Computed values

Mg8V5O16 (P-1) was studied in r²SCAN+U, where its computed band gap equals 0.9 eV.

Within r2SCAN meta-GGA, the H_i defect in TiPd4In3 (I4/mmm) is found to have a binding energy of one added H atom of -0.55 eV, a volume that one added H atom takes up of 4.1 Å³ and a change of the cell's net moment with one H atom added of 0.00 μB.

Co2NiSi2 (Pmma) was studied in r2SCAN meta-GGA (remark: the magnetic order is undecided), where its largest atomic moment equals 0.38 μB, its magnetisation equals 0.10 T, its size of the spin polarisation at Fermi level equals 18 % and its lead of parallel spins over the best other order equals 6 meV per magnetic atom.

The (111) surface of Cu2HgSnTe2S2 (C2) was studied in r²SCAN+rVV10, where its surface energy equals 0.5 J/m2.

Cu2Al2TeS3 (C2) was studied in r2SCAN meta-GGA, where its energy of formation equals -0.8 eV/atom.

LaIn17Al6O36 (P1) was studied in r2SCAN meta-GGA, where its volume equals 12 Å³/atom.

La7Os4C9 (C2/m) was studied in r2SCAN meta-GGA, where its density equals 8.35 g/cm³, its energy above competing phases equals -47 meV/atom, its cohesive energy equals 6.83 eV/atom and its states at Fermi level equals 0.32 per eV per atom.

Within r²SCAN+U, Mg2VO3 (Immm) (element: O) is found to have an energy of a vacancy of O in a face of 6.27 eV.

Within r2SCAN meta-GGA, ScAsO3 (Pnma) is found to have an energy of formation of -2.5 eV/atom.

BeGeN2 (Pna21) was studied in G0W0 from r²SCAN, where its computed band gap by G0W0 equals 5.49 eV. Measurements on BeGeN2 (Pmc21) find a band gap of 4.9 eV (powder, diffuse reflectance).

RbCdBr3 (Pnma) was studied in r2SCAN meta-GGA, where its energy of formation equals -1.5 eV/atom. Experiment gives it a formation enthalpy of -727 kJ/mol (by solution calorimetry).

The (010) face of Ti3NiC (Cmcm) (spin-restricted) was studied in r2SCAN meta-GGA, where its surface energy equals 2.3 J/m2.